According to r2SCAN+U, AgNiF6 (space group #2) has a volume of 12.0 Å³ per atom.
According to r2SCAN+rVV10, Cs2KAlAs2 (space group Pccm) has a formation energy of -0.71 eV per atom.
At the r2SCAN+rVV10 level, La3Pd3Bi4 (space group I-43d) shows a density of 9.95 g/cm³, an energy above competing phases of 14 meV/atom, a cohesive energy of 4.59 eV/atom and a states at Fermi level of 0.70 per eV per atom.
According to HSEsol, Li2Mg3Te4 (space group P-42m) has a formation energy of -1.03 eV per atom.
According to r2SCAN, Ba2NdRuO6 (space group #12) (remark: 4f moments left out) has a largest atomic moment of 1.60 μB, a magnetisation of 0.00 T and a lead of parallel spins over the best other order of -39 meV per magnetic atom. In the lab, Ba2NdRuO6 (P21/c) shows an ordered moment of 2.3 μB (powder, for Nd, 7 K, neutron diffraction).
At the r2SCAN level, A15 Zr3Au shows a density of 9.35 g/cm³, an energy above competing phases of -37 meV/atom, a cohesive energy of 5.50 eV/atom and a states at Fermi level of 0.92 per eV per atom.
According to r2SCAN, CaV5O11 (space group #2) has a volume of 12.1 Å³ per atom.
According to r2SCAN, Fe2MnGa (space group I4/mmm) has a density of 7.69 g/cm³, an energy above competing phases of 81 meV/atom and a cohesive energy of 3.90 eV/atom.
At the r2SCAN+U level, CsCr2F6 (space group F222) shows a magnetic moment of 0.00 μB per atom.
According to PBE, Nb8Sb (space group R-3) has a bulk modulus of 164 GPa.
At the PBE level, Tm4Ag9In3 (space group Pm-3m) shows a formation energy of -0.32 eV per atom.
At the r2SCANh level, CoMnO3 (space group R-3) shows a band gap by r2SCANh of 1.76 eV and an excess of the least direct gap over the band gap by r2SCANh of 0.03 eV.